Within r²SCAN, AgSbSe2 (P4/mmm) (+1.5% uniaxial strain along [110]) is found to have an average lateral strain of -0.322 %.
Within GGA-PBEsol, hexagonal TiSTe (P-6m2) is found to have an average DOS within approximately ±0.2 eV of the Fermi level of 0.813 states/eV per atom and a largest on-site spin moment of 0.000 μB.
Within rVV10, ReTe2 (Pa-3) is found to have a theoretical density of 9.993 g/cm3, an avg. NN distance r_NN of 2.741 Å, a cell length a of 6.645 Å and a minimum Re–neighbor distance d_min of 2.741 Å. In the lab, ReTe2 (orthorhombic, Pbca) shows a density of 9.712 g/cm³ (calculated from lattice constants).
Within GGA-PBE, double perovskite Sr2MgWO6 (I4/m) (at p = 10 GPa) is found to have a cell length a of 5.496 Å, a lattice constant c of 7.902 Å, a theoretical density of 6.671 g/cm3, an avg. NN distance r_NN of 2.058 Å, a minimum first-shell coordination distance d_min of W of 1.918 Å and a longest W bond length in the first coordination shell of 1.924 Å. Experiment gives Sr2MgWO6 (tetragonal perovskite, I4/m) at ambient pressure a = 5.588 Å (298 K).
hexagonal NbSSe (P-6m2) was studied in LDA, where its volume per atom equals 19.4 Å^3/atom.
orthorhombic MnCoPdNi (Pmm2) ((001) plane strained biaxially by -3%, remaining dimensions unchanged) was studied in WC, where its magnetic moment per atom equals 1.52 μB per atom.
Within PET-OMat-S (machine-learned potential), trigonal BaSrIn4Sb4 (P-3m1) is found to have a volume per atom of 36.0 Å^3/atom.
rhombohedral GaAlO3 (R3m) was studied in r²SCAN, where its theoretical density equals 4.438 g/cm3, its avg. NN distance r_NN equals 1.821 Å, its cell length a equals 5.237 Å, its lattice constant c equals 6.839 Å and its avg. NN distance at the Ga site (3 neighbors) equals 1.872 Å.
trigonal NbSi2C3 (P3m1) was studied in r²SCAN, where its theoretical density equals 4.396 g/cm3, its avg. NN distance r_NN equals 1.931 Å, its cell length a equals 3.166 Å, its lattice constant c equals 16.11 Å and its avg. NN distance at the Nb site (4 neighbors) equals 2.075 Å.
antifluorite Li2O was studied in PBE+D3, where its lowest zone-centre optic mode frequency (negative when imaginary) equals 466.3 cm-1.
Within revPBE+D3(BJ), monoclinic In3GaAlN5 (Cm) (remark: doubtful: it includes the strain energy of another functional's geometry) is found to have a heat of formation of -0.34 eV atom⁻¹.
WAsI (P-6m2) was studied in LDA, where its N(E_F) equals 0.789 states/eV per atom.
cubic Ta (Fm-3m) was studied in revPBE, where its volume per atom equals 19.1 Å^3/atom. As measured, Ta (P-421m) has a volume of 18.34 Å³/atom (diffraction).
Within PET-OMat-S (machine-learned potential), ZrGe3O8 (C222) (-3% biaxial strain in the (100) plane) is found to have a volume per atom of 11.4 Å^3/atom.
Within MACE-MPA-0 (machine-learned potential), orthorhombic SnGeTi2O8 (Pmmm) (+1.6% strain applied along the [001] axis) is found to have a volume per atom of 11.1 Å^3/atom.
Within rVV10, orthorhombic BN (Fmm2) (remark: doubtful) is found to have a b-axis lattice constant of 6.642 Å.